First-principles data

With r²SCAN+rVV10, we obtain for Ag2CdSiS4 (I-42m) a density of 4.58 g/cm³, an energy above competing phases of 15 meV/atom and a cohesive energy of 3.65 eV/atom.
Calculations on Ag2Au3Zn3 (No. 71) with DFT (PBEsol) yield a density of 13.29 g/cm³, an energy above competing phases of 18 meV/atom and a states at Fermi level of 0.28 per eV per atom.
Calculations on lead(II,IV) oxide (No. 55) with hybrid DFT (HSE06) yield a calculated least direct gap of 2.65 eV, a density of 9.31 g/cm³ and an energy above competing phases of 54 meV/atom. Experiment gives Pb3O4 (P42/mbc) a density of 9.1 g/cm³ (298 K).
Calculations on AlGeTe3 (P-31m) with strained cells' stresses (r²SCAN+rVV10) yield a longitudinal modulus, as AMSET was given it of 51 GPa.
With r²SCANh, we obtain for NaCaBe2(BO3)2F (Cc) a static permittivity of 8.
With r²SCAN, static, by perturbation theory, we obtain for half-Heusler lithium zinc arsenide a largest static d for like polarisations of 119.79 pm/V and a powder-averaged static d of 87.68 pm/V.
With r²SCAN+rVV10, we obtain for the (111) surface of AgMgInSe3 (Cm) a surface energy of 0.6 J/m2.
Calculations on SbSc2Te(10-10) (No. 194) with r²SCAN+rVV10 yield a work function of 3.9 eV.
With hybrid DFT (HSE06), we obtain for stannite Cu2GeHgTe4 (No. 121) a calculated least direct gap of 0.37 eV.
With DFT (r2SCAN), we obtain for BHo4S3 (No. 65) (remark: 4f levels left out) a calculated band gap of 0.0 eV.
With hybrid DFT (HSE06), we obtain for In2S2Te (No. 109) a birefringence at 248 nm on HSE06's bands of 0.209 and a refractive index at 248 nm on HSE06's bands of 3.08.
With DFT (r2SCAN), we obtain for the (210) surface of TaRuSb (F-43m) a surface energy of 2.2 J/m2.
Calculations on wolframite-type manganese tungstate with DFT (r2SCAN) yield an energy of formation of -2.3 eV/atom. Measurements on it find a formation enthalpy of -1305 kJ/mol, or -2.254 eV/atom (monoclinic, 298 K).
With the bands' velocities (r²SCAN, with PBEsol's spin-orbit correction), we obtain for Hf2N4Sc3 (No. 12) (spin-orbit: if heavy) a plasma energy in r2SCAN, with any correction for spin-orbit coupling of 3.34 eV.
With MPB, on r²SCAN with the gap of HSE06, we obtain for N8Si5Sr2 (No. 31) a least pitch of two waveguides at 532 nm of 907 nm.
Calculations on ZrNi3Ga2 (P6/mmm) with DFT (r2SCAN) yield a largest atomic moment of 0.18 μB, a magnetisation of 0.03 T, a size of the spin polarisation at Fermi level of 2 % and a lead of parallel spins over the best other order of 20 meV per magnetic atom.
Calculations on AlLu3O6 (No. 148) with DFT (r2SCAN) yield a density of 8.64 g/cm³, an energy above competing phases of 37 meV/atom and a cohesive energy of 7.02 eV/atom.
Calculations on BeCdSe2 (No. 122) with derived from AMSET without the carriers' screening of phonons (r²SCAN's bands fitted to HSE06's, with spin-orbit coupling), and from the phonons' Boltzmann equation (r²SCAN) yield a peak figure of merit with electrons at 900 K for the lattice scaled from 300 K of 0.164.
Calculations on chalcopyrite-type zinc germanium phosphide with DFT (r2SCAN) yield an energy of formation of -0.3 eV/atom. In experiments on ZnGeP2 (I-42d), the formation enthalpy is -96.7 kJ/mol.
With DFT (r2SCAN), we obtain for ScNiSn (P-62m) an energy of formation of -0.6 eV/atom.
With hybrid DFT (HSE06), we obtain for CuInSSe (No. 24) a calculated least direct gap of 1.06 eV, a density of 5.19 g/cm³ and an energy above competing phases of 6 meV/atom. In the lab, CuInSSe (I-42d) shows a band gap of 1.25 eV (powder, diffuse reflectance).
Calculations on Mg2InSbN4 (Pmn21) (temperature: 300, mass of: In, mass: 24.3) with Boltzmann equation in r²SCAN, with In's mass set to 24.3 yield a mean lattice thermal conductivity at 300 K by the Boltzmann equation in r2SCAN, with one element's mass changed of 52.70 W/(m K), a lattice thermal conductivity in its best direction at 300 K by the Boltzmann equation in r2SCAN, with one element's mass changed of 57.52 W/(m K), a lattice thermal conductivity in its worst direction at 300 K by the Boltzmann equation in r2SCAN, with one element's mass changed of 44.93 W/(m K), a ratio of the best direction's lattice thermal conductivity to the worst's at 300 K by the Boltzmann equation in r2SCAN, with one element's mass changed of 1.28, a mean lattice thermal conductivity with one isotope of each element at 300 K by the Boltzmann equation in r2SCAN, with one element's mass changed of 54.91 W/(m K) and a mean width of the phonons, as a share of their frequency, at 300 K by the Boltzmann equation in r2SCAN, with one element's mass changed of 0.39 %.
With DFT (r2SCAN), we obtain for NiSbSe (No. 198) a phonon-limited resistivity at 300 K of 31 μΩ cm.
With Boltzmann equation in the hybrid HSE06, we obtain for strontium zinc oxide (No. 62) a share of the lattice thermal conductivity that is tunnelling between modes at 300 K by the Boltzmann equation in HSE06 of 6.63 %, a ratio of the best direction's lattice thermal conductivity to the worst's at 300 K by the Boltzmann equation in HSE06 of 1.62, a lattice thermal conductivity in its worst direction at 300 K by the Boltzmann equation in HSE06 of 3.83 W/(m K), a mean width of the phonons, as a share of their frequency, in HSE06 at 300 K of 2.8 % and a mean lattice thermal conductivity in HSE06 at 300 K of 4.98 W/(m K).